| formula | symmetry | system | lab value | method | remark | result |
|---|---|---|---|---|---|---|
| 2H-WSe2 | P63/mmc | under +1% of biaxial strain in the (0001) plane | unstrained WSe2 (2H, P63/mmc): band gap 1.2 eV (bulk, indirect) | r2SCAN+rVV10 | - | calculated width of the largest electronic gap close to EF 0.955 eV; calculated gap between the highest occupied and lowest unoccupied levels 0.955 eV |
| Al4PAs2Sb | Pmm2 | neutral P antisite on the Sb site, 32-atom supercell | - | revPBE+D3(BJ) | - | calculated width of the largest electronic gap close to EF 1.083 eV; calculated gap between the highest occupied and lowest unoccupied levels 1.083 eV |
| NiPtF6 | R-3 | neutral Pt antisite on the Ni site, 32-atom supercell | - | DFT-PBE | doubtful: the moment doesn't fit the electron count, so bands are partly filled on this k-mesh | calculated width of the largest electronic gap close to EF 0.855 eV; calculated gap between the highest occupied and lowest unoccupied levels 0.000 eV |
| ordered AlSb0.25As0.75 | P-43m | - | - | PBE0@PBE | - | calculated width of the largest electronic gap close to EF 1.947 eV; calculated gap between the highest occupied and lowest unoccupied levels 1.947 eV |
| ordered W0.5Mo0.5Se2 | P-6m2 | biaxially strained by +3% in the (0001) plane | W0.5Mo0.5Se2 (monolayer, P63/mmc): optical gap 1.63 eV (monolayer, 12 K, photoluminescence) | HSE06@PBE | - | calculated width of the largest electronic gap close to EF 1.069 eV; calculated gap between the highest occupied and lowest unoccupied levels 1.069 eV |
| GeSi3O8 | P2/m | neutral Ge vacancy, 48-atom cell | - | TPSS | doubtful: the moment doesn't fit the electron count, so bands are partly filled on this k-mesh | calculated width of the largest electronic gap close to EF 4.026 eV; calculated gap between the highest occupied and lowest unoccupied levels 0.000 eV |
| monoclinic ZrO2 | P21/c | neutral O monovacancy (4-fold site), 24-atom supercell | undoped ZrO2 (P21/c): band gap 5.5 eV | optB88-vdW | - | calculated width of the largest electronic gap close to EF 2.279 eV; calculated gap between the highest occupied and lowest unoccupied levels 1.053 eV |
| ordered Sn0.25Si0.75C | P-43m | Ga-for-Si substitution, on 1 of 12 sublattice sites | - | HSEsol | - | calculated width of the largest electronic gap close to EF 2.112 eV; calculated gap between the highest occupied and lowest unoccupied levels 0.000 eV |
| Al5GaN6 | P31m | - | - | DFT-HSE06 | - | calculated width of the largest electronic gap close to EF 5.137 eV; calculated gap between the highest occupied and lowest unoccupied levels 5.137 eV |
| MgGa2GeN4 | I-4 | - | - | HSEsol | - | calculated width of the largest electronic gap close to EF 3.220 eV; calculated gap between the highest occupied and lowest unoccupied levels 3.220 eV |
| SiO2 | Ima2 | neutral Si monovacancy, 48-atom supercell | undoped SiO2 (amorphous, fused silica): band gap 9.0 eV (298 K) | HSE06@PBE | - | calculated width of the largest electronic gap close to EF 3.551 eV; calculated gap between the highest occupied and lowest unoccupied levels 2.045 eV; net spin magnetization integrated over the cell 4 μB; largest atomic spin magnetic moment 0.560 μB |
| CuP2 | P21/c | Ag substituting for Cu, 1 in 8 | undoped CuP2 (P21/c): band gap 1.55 eV (optical absorption edge at room temperature) | B3LYP | - | calculated width of the largest electronic gap close to EF 1.939 eV; calculated gap between the highest occupied and lowest unoccupied levels 1.939 eV |
| Li4PbSe2I2 | P4/mmm | - | - | AM05 | - | calculated width of the largest electronic gap close to EF 0.841 eV; calculated gap between the highest occupied and lowest unoccupied levels 0.841 eV |
| orthorhombic BaH2 | - | Sc-for-Ba substitution, on 1 of 8 sublattice sites | - | DFT-HSE06 | - | calculated width of the largest electronic gap close to EF 2.594 eV; calculated gap between the highest occupied and lowest unoccupied levels 0.482 eV; largest atomic spin magnetic moment 0.036 μB |
| ordered Ge1.5Si1.5N4 | R3 | C-for-N substitution (next to 3 Ge), on 1 of 16 sublattice sites | - | HSE06@PBE | doubtful | calculated width of the largest electronic gap close to EF 2.358 eV |
| SnGeSi2O8 | Pm | - | - | HSE06@PBE | - | calculated width of the largest electronic gap close to EF 4.301 eV; calculated gap between the highest occupied and lowest unoccupied levels 4.301 eV |
| SnGeO4 | Cmmm | neutral O vacancy (next to 1 Ge and 2 Sn), 24-atom cell | - | DFT (LDA) | - | calculated width of the largest electronic gap close to EF 1.326 eV; calculated gap between the highest occupied and lowest unoccupied levels 1.326 eV |
| HgZn5Se6 | Pm | - | - | DFT (LDA) | - | calculated width of the largest electronic gap close to EF 0.432 eV; calculated gap between the highest occupied and lowest unoccupied levels 0.432 eV |
| TiSnSe4 | P3m1 | neutral Se antisite on the Sn site, 24-atom supercell | - | DFT-HSE06 | - | calculated width of the largest electronic gap close to EF 0.476 eV; calculated gap between the highest occupied and lowest unoccupied levels 0.476 eV |
| ordered Si0.5Ge0.5 | Imm2 | neutral Ge antisite on the Si site (site 5 of 5), 30-atom supercell | Si0.5Ge0.5 (alloy, amorphous): optical gap 1.43 eV (film, hydrogenated a-Si,Ge:H, about 50 at.% Ge, magnetron sputtered, Tauc plot) | DFT-PBE | - | calculated width of the largest electronic gap close to EF 0.363 eV; calculated gap between the highest occupied and lowest unoccupied levels 0.363 eV |
| MgCd5S3Te3 | Pm | - | - | DFT-PBE | - | calculated width of the largest electronic gap close to EF 0.611 eV; calculated gap between the highest occupied and lowest unoccupied levels 0.611 eV |
| InGa3Se2S2 | P3m1 | - | - | DFT-HSE06 | - | calculated width of the largest electronic gap close to EF 1.573 eV; calculated gap between the highest occupied and lowest unoccupied levels 1.573 eV |
| cubic Si3N4 | - | neutral Si monovacancy (4-fold site), 28-atom supercell | undoped Si3N4 (Fd-3m): band gap 5.05 eV | PBE0 | doubtful | calculated width of the largest electronic gap close to EF 2.696 eV |
| GeSiN2O | Cm | Ga-for-Si substitution, on 1 of 6 sublattice sites | - | DFT-PBE | - | calculated width of the largest electronic gap close to EF 3.106 eV; calculated gap between the highest occupied and lowest unoccupied levels 0.000 eV |